Computed values

Within r²SCAN, Ru2AlSi2 [P4/mmm] is found to have a K0 of 206 GPa. Within HSE06, WSnO4 [#198] is found to have a calculated direct gap Eg^dir of 4.98 eV, a calculated energy gap including spin-orbit interaction of 4.78 eV, a crystallographic density Dx of 5.56 g cm⁻³ and a ΔE vs. competing phases of -1 meV/atom. As measured, it has a band gap of 2.7 eV (β, approximate) and an optical gap of 2.91 eV (β, powder, microcubes). Sn4Zn3CdN8 [#5] was studied in the study of doping limits (r²SCAN+rVV10, against HSE06's band edges), where its n-type dopability limit below the conduction-band minimum (CBM) equals -1.59 eV and its lowest Fermi level attainable by p-type doping, referenced to the VBM equals 1.38 eV. Within r²SCAN, the (11-22) CoMg3 surface [#185] is found to have a surface energy σ of 0.95 J m-2. the (010) α-V2Zn3O8 surface was studied in r²SCAN, where its surface energy σ equals 0.75 J m-2. Within r²SCANh, LiCu7Mo3O20Cl [#6] (remark: the magnetic order is undecided) is found to have a magnetic moment of 0.03 μ_B/atom. Zr8O3N6 [#166] was studied in r²SCAN, where its volume per atom equals 12.2 Å3/atom. the (111) ThSr2O4 surface [#55] was studied in r²SCAN (remark: on (111), next to O, Sr and Th), where its r2SCAN activation energy for dissociation of adsorbed H2 equals 0.03 eV, its TS energy for H2 bond scission calculated with the r2SCAN meta-GGA equals -0.13 eV and its final-state energy for H2 dissociation onto adjacent sites (r2SCAN) equals -0.65 eV. Within HSE06, Al2Ag3Si3BO12 [#4] is found to have a magnetic moment of 0.00 μ_B/atom. Within a hybrid's calculation of manganese's light (HSE06 ΔSCF on r²SCAN+U's structure, scaled to measurement), ZnCaSi2O6 clinopyroxene is found to have a Mn²⁺ emission energy of 1.82 eV. Within r²SCAN, La23TcO47F [#6] is found to have a volume per atom of 15.4 Å3/atom. Within r²SCAN, the neutral point defect V_Ga in AlGaFeSe4 [#82] (Ga-rich growth conditions) is found to have a formation energy of 2.64 eV. Within r²SCAN, Ca2CoNi3Si4 [P-4m2] (remark: the magnetic order is undecided) is found to have a magnetic moment of 0.10 μ_B/atom. the (112) Ti2CrFeLa2Ba2O12 surface [#6] was studied in r²SCAN, where its surface energy σ equals 1.18 J m-2. The neutral point defect V_Se in Mo3Li2Se3S [#1] was studied in r²SCAN+rVV10, where its total magnetic moment difference (cell with one vacancy minus perfect cell) equals 0.00 μ_B. NbCuRb2Te4 [#70] was studied in r²SCAN+rVV10, where its crystallographic density Dx equals 4.81 g cm⁻³, its ΔE vs. competing phases equals 0 meV/atom and its atomisation energy per atom equals 3.60 eV atom⁻¹. Within r²SCAN+rVV10, MgZnO2 [Pna21] is found to have a crystallographic density Dx of 4.31 g cm⁻³, a ΔE vs. competing phases of 63 meV/atom and an atomisation energy per atom of 4.58 eV atom⁻¹. YBiAl2O6 [Pmn21] was studied in r²SCAN, where its modulus of rigidity equals 114 GPa and its elastic modulus (E) equals 287 GPa. Si9O4N6 [#8] was studied in r²SCAN, where its modulus of rigidity equals 87 GPa and its elastic modulus (E) equals 213 GPa. Within r²SCAN, Bi2PtPd [#63] is found to have a calculated band gap of 0.00 eV. Be4ZnS5 [#82] was studied in r²SCAN, where its magnetic moment equals 0.00 μ_B/atom. Within r²SCAN, Zr7As8 [#225] is found to have a K0 of 108 GPa. Within r²SCAN, the (100) HgMgSi2P4 surface [#82] is found to have a surface energy σ of 1.01 J m-2. Within r²SCAN, the (213) Ge2Si surface [#139] is found to have a surface energy σ of 1.12 J m-2.